{"formula": "In₆SbAs₂P₃", "sg": "P31m", "case": "(101̄0) facet, 19.5 Å thick film", "xc": "r2SCAN meta-GGA", "surface energy γ [J/m2]": 0.52}
{"formula": "hafnium germanate", "sg": "Cmmm", "case": "N_O (next to 1 Ge and 2 Hf), with 3.12% nitrogen", "xc": "DFT (PBE)", "cell parameter a [angstrom]": 6.570, "cell length b [angstrom]": 6.700, "c-axis length [angstrom]": 3.082, "mean distance between the dopant and its 3 nearest neighbours [angstrom]": 2.048, "lattice volume change on a per-atom basis [%]": 0.370}
{"formula": "Si₆GeCSn₄", "sg": "C2", "xc": "DFT (PBEsol)", "theoretical energy band gap [eV]": 0.00}
{"formula": "Si₉C₈N", "sg": "Cm", "case": "small pair separation", "xc": "DFT-LDA", "shortest N–N distance [angstrom]": 3.029}
{"formula": "indium gallium selenide (InGaSe₂)", "sg": "P3̄m1", "case": "nanosheet, N = 3 layers", "xc": "r²SCAN+D4", "theoretical energy band gap [eV]": 1.26}
{"formula": "fcc palladium", "xc": "MACE-MPA-0 (machine-learned potential)", "cell volume per atom [Å3/atom]": 15.5, "experiment": "volume = 14.71 Å³/atom (diffraction)"}
{"formula": "BiSbSe₂Te", "sg": "R3m", "case": "nanosheet, N = 3 layers", "xc": "PBE+D3", "theoretical energy band gap [eV]": 0.61, "experiment": "bulk BiSbSe2Te (tetradymite solid solution, R-3m): band gap = 0.3 eV (77 K, scanning tunneling spectroscopy)"}
{"formula": "cesium lithium chloride (Cs₂LiCl₃)", "sg": "Cmcm", "xc": "DFT (PBE)", "cell parameter a [angstrom]": 4.289, "cell length b [angstrom]": 23.41, "c-axis length [angstrom]": 7.878, "density [g/cc]": 3.183, "average nearest-neighbor distance [angstrom]": 2.786, "separation of the closest pair of atoms [angstrom]": 2.397}
{"formula": "intermetallic TaNbAl₆", "sg": "C2/m", "case": "(0 1 0) facet, 9.6 Å thick film", "xc": "vdW-DF", "theoretical energy band gap [eV]": 0.00}
{"formula": "hafnium zirconium nitride (HfZr₂N₃)", "sg": "P3̄m1", "case": "Pb_Zr, 1/8 substitution", "xc": "WC", "mean density of states in a window of roughly ±0.4 eV centred on E_F [states/eV per atom]": 0.284}
{"formula": "B₈N₄As₃P", "sg": "R3m", "xc": "GFN1-xTB (tight binding)", "remark": "doubtful: the gap is so narrow that the bands may be inverted", "electron effective mass m* [m_0]": 0.42}
{"formula": "GeSb₂SeTe₃", "case": "Bi_Te (next to 3 Ge) in a sheet, 1/12 substitution", "xc": "DFT (PBEsol)", "substitution energy E_sub [eV]": 1.02}